Task: estimate the r2SCAN result for Li₃Cr₃NiO₈ (#166).
Answer: net magnetic moment μ 0.60 μB/atom

Task: estimate the HSE06@PBE result for GeSi₃O₈ (#71).
Answer: computed VBM–CBM gap 5.57 eV

Q: What does PBE give for MnPtTe2 (Imm2) (+3.6% biaxial strain in the (001) plane)?
A: The net magnetic moment μ is 0.93 μB/atom.

Task: estimate the WC result for a 2D slab of PtZrTiS₆ (biaxially strained in plane by +3%).
Answer: computed VBM–CBM gap 1.04 eV

Q: What does SevenNet-l3i5 (machine-learned potential) give for Li₄Mg₂PbSn (#166)?
A: The compression modulus is 35 GPa.

Q: What does revPBE+D3 give for S (P3121)?
A: The mean atomic volume is 25.5 Å^3/atom.
As measured, S (Fddd) has a volume of 25.52 Å³/atom (diffraction).

Q: What does r2SCAN give for beta-NiMn?
A: The net magnetic moment μ is 2.36 μB/atom.

Task: estimate the RPBE result for LuGaO3 (P63/mmc).
Answer: mh* (harmonic average over directions) 1.181 m_0

Q: What does PBE+D3(BJ) give for TiBr4 (C2/c) (+2.4% biaxial strain in the (001) plane, other dimensions held)?
A: The CBM effective mass is 3.83 m_0.

Task: estimate the PET-OMat-S (machine-learned potential) result for Cd₅SeTe₄ (#44).
Answer: compression modulus 36 GPa

Q: What does PBEsol give for NaLiCr2F8 (Immm) (+1.6% biaxial strain in the (100) plane)?
A: The longest Cr bond length in the first coordination shell is 1.955 angstrom and the out-of-plane strain normal to (100) is -0.533 %.

Task: estimate the r2SCAN0 result for HfSiN2O (P21) (on the lattice of GeSiN2O).
Answer: computed VBM–CBM gap 5.78 eV